DFT results

In experiments on unstrained LaFe4P12 (Im-3), the volume is 14.13 Å³/atom (diffraction). Calculations on LaFe4P12 [Im-3] (+0.75% biaxial strain in the (001) plane) with DFT-LDA yield an atomic volume of 13.7 Å^3/atom.

With DFT (PBE), we obtain for Zn2HfSnO6 [R3] an atomic volume of 11.9 Å^3/atom.

Calculations on W3MoSe8 [Pmm2] (+3% biaxial strain in the (010) plane) with rev-vdW-DF2 yield an atomic volume of 21.5 Å^3/atom.

Calculations on NaAgBr$_2$ [R$\bar{3}$m] with DFT (PBEsol) yield an atomic volume of 24.4 Å^3/atom.